1. ZnNaK2F6 in I4/m, No. 87: LDA (remark: doubtful: it includes the strain energy of another functional's geometry) E_form -2.58 eV per atom
2. SnPbTe2 in R3m, No. 160, -2.4% uniaxial strain parallel to [1-100]: HSE06 computed bandgap energy 0.54 eV
3. cubic zinc monoselenide: PBEsol V/N 22.4 Å³/atom [experiment: volume 22.55 Å³/atom (diffraction)]
4. B11 AuTi: r2SCAN+SOC density of electronic states g(E) within roughly 0.2 eV on either side of the Fermi level 0.509 states/eV per atom, mean Fermi velocity ⟨v_F⟩ 4.313 10⁵ m/s
5. BiAuCu2Se4 in I-42m, No. 121: SevenNet-0 (machine-learned potential) (remark: doubtful: the cell and its end members may not have kept one structure) energy relative to the composition-weighted average of Cu3BiSe4 and Au3BiSe4 in their I-42m forms -16.29 meV/atom
6. Sn2Si3Ge3 in Pm: GFN1-xTB (tight binding) V/N 25.3 Å³/atom
7. TiMg2Se4 in Fd-3m, No. 227, at a pressure of 1.5 GPa: PBEsol+U frequency of the lowest Γ-point optical mode (negative values denote imaginary frequencies) 59.87 cm⁻¹
8. InGaAlN3 in P3m1, +1% uniaxial strain along [0001]: PBEsol E(ε) − E(0) 1.208 meV/atom, uniaxial stress σ (positive in tension) 3.200 GPa